Ba4TeSI2 in Cmmm / DFT (PBEsol) / volume: 38.1 Å³/atom
strontium dioxide in No. 63 / r2SCAN+D3(BJ) / volume: 17.1 Å³/atom; vs expt.: SrO2 (I4/mmm): volume 13.76 Å³/atom (diffraction)
Ba2SbSnP in P21/m / PET-OMat-S (machine-learned potential) (remark: doubtful: it relaxed to a cell whose proportions differ from the given one's by over 8%) / volume: 38.7 Å³/atom
ZrTiSnS6 in R3 / rVV10 / volume: 22.3 Å³/atom